Computed values

Task: estimate the HSE06 result for Mn$_3$Cs$_2$Te$_4$ (Ibam, no. 72).
Answer: calculated band gap 2.82 eV

Q: What does r²SCAN give for IrNaF$_6$ (C2/m, no. 12)?
A: The calculated band gap is 0.45 eV.

Q: What does HSE06 give for C$_8$H$_{18}$Cl$_3$FeN$_2$O$_6$ (C2, no. 5)?
A: The calculated band gap is 3.41 eV.

Q: What does HSE06 give for CaSHI (P6$_3$mc, no. 186)?
A: The calculated band gap is 4.76 eV.

Q: What does HSE06 give for ZrSnSe3S (Pmn21)?
A: The calculated band gap is 0.51 eV.

Task: estimate the HSE06 result for BaZn$_3$B$_2$O$_6$F$_2$ (P$\bar{3}$, no. 147).
Answer: calculated band gap 5.68 eV

Q: What does HSE06 give for CuYCsBr$_5$ (C2/c, no. 15)?
A: The calculated band gap is 3.57 eV.

Task: estimate the HSE06 result for MnH10C8O12 (P-1).
Answer: calculated band gap 3.86 eV

Task: estimate the HSE06 result for RuCoNaCl$_6$ (C2, no. 5).
Answer: calculated band gap 2.05 eV

Task: estimate the HSE06 result for Nb$_4$RuS$_8$ (P6$_3$/mmc, no. 194).
Answer: calculated band gap 0.00 eV

Q: What does HSE06 give for Mg$_3$PN (R$\bar{3}$c, no. 167)?
A: The calculated band gap is 2.39 eV.

Task: estimate the r²SCAN result for filled skutterudite NdOs4As12 (remark: 4f levels left out).
Answer: calculated band gap 0.00 eV
In the lab, NdOs4As12 (Im-3) shows a band gap of 0 eV (filled skutterudite, a metal, no gap).

Q: What does r2SCAN+rVV10 give for Ra(OH)2·3H2O (Pnma)?
A: The calculated band gap is 5.14 eV.

Task: estimate the r2SCAN+rVV10 result for FeNiCuTe$_3$ (P2$_1$/m, no. 11).
Answer: calculated band gap 0.00 eV

Q: What does r2SCAN+U+rVV10 give for Fe$_2$CaRbBr$_8$ (P$\bar{1}$, no. 2)?
A: The calculated band gap is 0.86 eV.

Q: What does HSE06 give for Pu$_5$Cr$_2$S$_{12}$ (C2/m, no. 12)?
A: The calculated band gap is 0.71 eV.

Task: estimate the r²SCAN result for Sc2Bi (P4/nmm).
Answer: calculated band gap 0.00 eV

Q: What does r²SCAN give for Zn$_9$Pt$_2$Ca$_3$ (Immm, no. 71)?
A: The calculated band gap is 0.00 eV.

Task: estimate the r²SCAN result for Ta2FeB2 (Cmmm).
Answer: calculated band gap 0.00 eV

Task: estimate the r²SCAN result for GaMg$_4$La$_5$ (P4/mmm, no. 123).
Answer: calculated band gap 0.00 eV

Q: What does r2SCAN+rVV10 give for C$_{14}$H$_{10}$O$_2$N$_2$Cl$_2$ (P$\bar{1}$, no. 2)?
A: The calculated band gap is 1.95 eV.

Task: estimate the r²SCAN result for CrLiKO$_4$ (Pna2$_1$, no. 33).
Answer: calculated band gap 3.12 eV

Task: estimate the r²SCAN result for TiZr (Pnma, no. 62).
Answer: calculated band gap 0.00 eV

Task: estimate the r²SCAN result for CaLa2Co4Ga2 (C2/m).
Answer: calculated band gap 0.00 eV

Q: What does HSE06 give for AuLi$_4$I$_5$ (R3m, no. 160)?
A: The calculated band gap is 2.18 eV.

Q: What does HSE06 give for RuInO$_4$ (P2/c, no. 13)?
A: The calculated band gap is 2.21 eV.

Q: What does GW (G0W0 from r2SCAN) give for orthorhombic barium indium oxide?
A: The calculated band gap is 2.57 eV.
Experiment gives Ba2In2O5 (Ima2) an optical gap of 2.94 eV (at an unstated temperature, by diffuse reflectance spectroscopy, on a polycrystal).

Q: What does HSE06 give for C13H16O5 (C2)?
A: The calculated band gap is 5.21 eV.

Task: estimate the HSE06 result for CsKPuF6 (P-31c).
Answer: calculated band gap 4.00 eV

Q: What does r2SCAN+rVV10 give for InMgKBr$_6$ (P$\bar{3}$1c, no. 163)?
A: The calculated band gap is 3.42 eV.

Q: What does HSE06 give for AgZrTeO6 (C2/c)?
A: The calculated band gap is 1.95 eV.

Q: What does r2SCAN+rVV10 give for Rb3Ca2PbBr9 (P-3m1)?
A: The calculated band gap is 4.41 eV.